With GGA-PBEsol, we obtain for Zr2ZnO [#63] a D(E) averaged from about 0.2 eV below to about 0.2 eV above E_F of 0.470 states/eV per atom.

With mBEEF, we obtain for Nb2Rh2In [#139] a D(E) averaged from about 0.2 eV below to about 0.2 eV above E_F of 0.954 states/eV per atom.

Calculations on MnCoGe [#194] with LDA yield a D(E) averaged from about 0.2 eV below to about 0.2 eV above E_F of 0.733 states/eV per atom, a spin polarisation near the Fermi level of -9.65 % and a maximum atom-resolved spin moment of 2.840 μB. Experimentally, it has an ordered moment of 2.4 μB (hexagonal Ni2In-type, for Mn, NMR).

With HSE, we obtain for MoCo4Al5 [P4/mmm] a D(E) averaged from about 0.2 eV below to about 0.2 eV above E_F of 0.195 states/eV per atom.

With r²SCAN, we obtain for TiCu2Pt [#123] a D(E) averaged from about 0.2 eV below to about 0.2 eV above E_F of 0.857 states/eV per atom, an avg. Fermi velocity v_F of 3.407 10⁵ m/s, a spin polarisation near the Fermi level of 15.48 % and a maximum atom-resolved spin moment of 0.583 μB.

With r²SCAN, we obtain for Ca2ZnSi [#225] a D(E) averaged from about 0.2 eV below to about 0.2 eV above E_F of 0.241 states/eV per atom, an avg. Fermi velocity v_F of 4.396 10⁵ m/s, a Hill-averaged shear modulus G_H of 34.26 GPa, a VRH-averaged elastic modulus E of 81.84 GPa, an elastic stiffness constant C11 of 78.64 GPa and an elastic stiffness constant C12 of 27.67 GPa.

Calculations on BaHgGe [#194] with r²SCAN (remark: doubtful) yield a D(E) averaged from about 0.2 eV below to about 0.2 eV above E_F of 0.113 states/eV per atom.

With MS-B86bl, we obtain for Mg3Y4Ag [#123] (-0.5% (110) biaxial strain) a D(E) averaged from about 0.2 eV below to about 0.2 eV above E_F of 0.999 states/eV per atom.

With WC, we obtain for TiVB2 [#38] a D(E) averaged from about 0.2 eV below to about 0.2 eV above E_F of 0.476 states/eV per atom and an avg. Fermi velocity v_F of 3.609 10⁵ m/s.

Calculations on MAX-phase Ta2GaC with rSCAN yield a D(E) averaged from about 0.2 eV below to about 0.2 eV above E_F of 0.361 states/eV per atom.

Calculations on D019 WIr3 [#194] (+0.8% (11-20) biaxial strain) with MS2 yield a D(E) averaged from about 0.2 eV below to about 0.2 eV above E_F of 0.537 states/eV per atom.

Calculations on Pt2Pd5 [#12] (+2% (001) biaxial strain) with WC yield a D(E) averaged from about 0.2 eV below to about 0.2 eV above E_F of 2.013 states/eV per atom.

Calculations on PtNi4 [#87] (+1.6% (001) biaxial strain) with LDA yield a D(E) averaged from about 0.2 eV below to about 0.2 eV above E_F of 1.600 states/eV per atom, a spin polarisation near the Fermi level of -71.68 % and a maximum atom-resolved spin moment of 0.622 μB.

Calculations on SrAu2Ga2 [#70] (same cell size and shape as SrRh2Ga2) with mBEEF yield a D(E) averaged from about 0.2 eV below to about 0.2 eV above E_F of 0.426 states/eV per atom.

With optB88-vdW, we obtain for Ba2Mg4GaSn3 [#115] a D(E) averaged from about 0.2 eV below to about 0.2 eV above E_F of 0.379 states/eV per atom.

With optB88-vdW, we obtain for V5Pd [P4/mmm] (+1.6% biaxial strain in the (001) plane) a D(E) averaged from about 0.2 eV below to about 0.2 eV above E_F of 1.172 states/eV per atom.

Calculations on Y2Co4Si3P [#99] (alternating spin-up and spin-down (100) planes) with SOGGA yield a D(E) averaged from about 0.2 eV below to about 0.2 eV above E_F of 0.657 states/eV per atom, a maximum atom-resolved spin moment of 0.000 μB and a total energy with respect to the ferromagnetically initialised solution of 1.27 meV per Co atom.

With MS1, we obtain for TiNiCu2 [#129] a D(E) averaged from about 0.2 eV below to about 0.2 eV above E_F of 0.432 states/eV per atom.

Calculations on TaWS3Se [R3m] with r²SCAN+D3(BJ) yield a D(E) averaged from about 0.2 eV below to about 0.2 eV above E_F of 0.408 states/eV per atom.

With r²SCAN, we obtain for ordered Zr0.5Ti0.5TaN2 [#25] (+1% (001) biaxial strain) a D(E) averaged from about 0.2 eV below to about 0.2 eV above E_F of 0.344 states/eV per atom, an energy difference ΔE with respect to the unstrained lattice of 4.271 meV atom⁻¹ and a mean biaxial stress (tension positive) of 6.450 GPa.

With LDA, we obtain for Sn2ZrS4Te2 [#164] a D(E) averaged from about 0.2 eV below to about 0.2 eV above E_F of 0.301 states/eV per atom.

With HSE, we obtain for ZrHf2SiC4 [R3m] a D(E) averaged from about 0.2 eV below to about 0.2 eV above E_F of 0.096 states/eV per atom.

With GGA-PBEsol, we obtain for BaCu2InS4 [#121] a D(E) averaged from about 0.2 eV below to about 0.2 eV above E_F of 0.395 states/eV per atom.

Calculations on Sr2Zn3Ga4Pb [#115] with r²SCAN yield a D(E) averaged from about 0.2 eV below to about 0.2 eV above E_F of 0.324 states/eV per atom.